Task: estimate the r2SCAN+D4 result for Cu4OSe (space group P-43m).
Answer: theoretical VBM–CBM gap 1.4 eV

Task: estimate the GFN1-xTB (tight binding) result for V_Ti^{×} in LiTi2O4 (space group I41/amd, no. 141) (28-atom cell).
Answer: DOS within ~0.4 eV of E_F 0.001 states/eV per atom

Q: What does GGA-PBE give for ordered Cs0.5K0.5Sn2Cl5 (space group I422, no. 97) (remark: doubtful: the cell and its end members may not have kept one structure)?
A: The ΔE_mix vs. I4/mcm KSn2Cl5 and I4/mcm CsSn2Cl5 is 1.587 meV/atom.

Task: estimate the SevenNet-l3i5 (machine-learned potential) result for the ordered Hf0.5Zr0.5O2(001) surface (space group P21, no. 4) (10.4 Å film).
Answer: γ_surf 1.9 J/m2

Task: estimate the GGA-PBE result for the BaCuNiAs2(100) surface (space group I-4m2, no. 119) (6.3 Å film).
Answer: γ_surf 0.7 J/m2

Task: estimate the GGA-PBEsol result for La2LuScO6 (space group P3m1, no. 156).
Answer: heat of formation -3.5 eV/atom

Q: What does GGA-PBEsol give for fcc copper?
A: The cell parameter a is 3.568 Å.
In experiments on Cu (Fm-3m), a = 3.61 Å (cubic).

Task: estimate the GGA-PBE result for the orthorhombic tantalum(V) nitride(001) surface (20.7 Å film).
Answer: valence band maximum below the vacuum level 4.8 eV
When Ta3N5 (orthorhombic, Cmcm) is measured, the ionisation energy is 6.2 eV (nanostructure, UPS).

Q: What does GGA-PBE give for HfVO4 (space group I41md, no. 109)?
A: The DOS within ~0.4 eV of E_F is 0.368 states/eV per atom, the spin polarization around the Fermi energy is 97.61 % and the highest spin moment of any atom is 0.813 μ_B.

Q: What does GGA-PBE give for the beta-silicon carbide(110) surface (4.6 Å film, hydrogen-capped)?
A: The slab thickness between the outermost non-H nuclei is 3.063 Å and the smallest separation between two non-hydrogen atoms is 1.874 Å.

Q: What does GGA-PBE give for N_O in wurtzite zinc oxide (1 in 18)?
A: The net spin magnetisation per cell is 0.997 μ_B and the highest spin moment of any atom is 0.292 μ_B.

Task: estimate the GGA-PBEsol result for the zinc-blende gallium phosphide(110) surface (space group F-43m, no. 216) (5.8 Å film).
Answer: γ_surf 0.9 J/m2
Experimentally, it has a surface energy of 1.9 J/m² (zinc-blende, (110) face).

Q: What does rev-vdW-DF2 give for the (110) surface of YPbPS (space group P4/mmm) (5.8 Å film)?
A: The valence band maximum below the vacuum level is 3.4 eV.

Q: What does PET-MAD-S 1.6 (machine-learned potential) give for sodium (Na) (space group R-3m, no. 166)?
A: The average volume per atom is 38 Å³/atom.
When Na (Im-3m) is measured, the volume is 37.98 Å³/atom (78 K, diffraction).

Q: What does MACE-MPA-0+D3(BJ) (machine-learned potential) give for ordered NaTa0.5Nb0.5O3 (space group R3, no. 146)?
A: The Hill shear modulus is 42.70 GPa, the Young's modulus (Voigt–Reuss–Hill average) is 109.2 GPa, the maximum phonon frequency at Γ (simulation cell) is 782.8 1/cm, the ΔE_mix vs. R-3 NaNbO3 and R-3 NaTaO3 is -2.574 meV/atom, the polycrystalline Poisson's ratio ν (Hill average) is 0.279 and the longitudinal wave speed c_L in a polycrystal is 5.115 km/s.

Q: What does r2SCAN meta-GGA give for the ordered PdTe0.5S1.5(001) surface (space group P21, no. 4) (18.6 Å film) (remark: doubtful: it includes the strain energy of another functional's geometry)?
A: The γ_surf is -0.3 J/m2.

Task: estimate the GGA-PBE result for the scheelite-type lutetium orthovanadate(001) surface (space group I41/a, no. 88) (8.2 Å film) (remark: doubtful: it includes the strain energy of another functional's geometry).
Answer: γ_surf 0.6 J/m2

Task: estimate the GGA-PBE result for In2SbAs (space group P-4m2).
Answer: maximum phonon frequency at Γ (simulation cell) 185.3 1/cm and ΔE_mix vs. F-43m InSb and F-43m InAs 21.08 meV/atom

Q: What does HSE06@PBE give for Zn4S3Se (space group P3m1)?
A: The theoretical maximum bandgap in the neighbourhood of the Fermi energy is 2.743 eV and the theoretical electronic gap between occupied and empty levels is 2.743 eV.

Q: What does GGA-PBEsol give for the L10 NiFe(110) surface (space group P4/mmm, no. 123) (5.2 Å film)?
A: The γ_surf is 2.7 J/m2.

Task: estimate the SevenNet-l3i5 (machine-learned potential) result for HfSn2GeO8 (space group Immm).
Answer: Hill shear modulus 87.58 GPa and Young's modulus (Voigt–Reuss–Hill average) 226.7 GPa

Q: What does optB86b-vdW give for the Si2CGe(11-20) surface (space group R3m, no. 160) (10.1 Å film) (remark: doubtful: it includes the strain energy of another functional's geometry)?
A: The γ_surf is 0.5 J/m2.

Task: estimate the GGA-PBE result for a sheet of W2MoTeS2Se3 (remark: doubtful).
Answer: E_vac − E_CBM 3.9 eV

Task: estimate the GGA-PBE result for vanadium incorporated on the Ta sublattice (site 2 of 2) in TaSiC2 (space group P3m1, no. 156) (25% V).
Answer: DOS within ~0.4 eV of E_F 0.285 states/eV per atom

Q: What does r2SCAN meta-GGA give for V_Li^{×} (site 2 of 4) in Li4Nb3Mn3Te2O16 (space group Cm, no. 8) (28-atom cell) (remark: not the ground state)?
A: The avg. 1NN radial relaxation around the defect (+ outward, − inward) is 0.135 Å and the displacement d_max of the most displaced host atom is 0.220 Å.

Q: What does GGA-PBE give for a freestanding sheet of PdTiMoS6 (space group Cm, no. 8) (1 layer)?
A: The DOS within ~0.2 eV of E_F is 0.232 states/eV per atom.

Q: What does PBE+D3(BJ) give for the (110) surface of PbGe (space group F-43m) (11.4 Å film)?
A: The work function φ is 4.3 eV.

Task: estimate the PET-OMat-S (machine-learned potential) result for the MnP-type nickel germanide(001) surface (5.7 Å film).
Answer: γ_surf 1.2 J/m2

Task: estimate the MACE-MPA-0 (machine-learned potential) result for the (001) surface of rutile CrO2 (space group P42/mnm) (5.8 Å film).
Answer: γ_surf 1.2 J/m2

Task: estimate the PBE+D3 result for the rutile germanium dioxide(100) surface (space group P42/mnm, no. 136) (11.1 Å film).
Answer: valence band maximum below the vacuum level 8.3 eV

Task: estimate the GGA-PBE result for HfZrSi2 (space group Pmn21).
Answer: DOS within ~0.2 eV of E_F 0.245 states/eV per atom

Q: What does GGA-PBEsol give for a neutral Ge-on-Co antisite (6-fold site) in Ti4Co7Ge6 (space group Im-3m) (34-atom cell) (remark: doubtful)?
A: The DOS within ~0.4 eV of E_F is 0.828 states/eV per atom.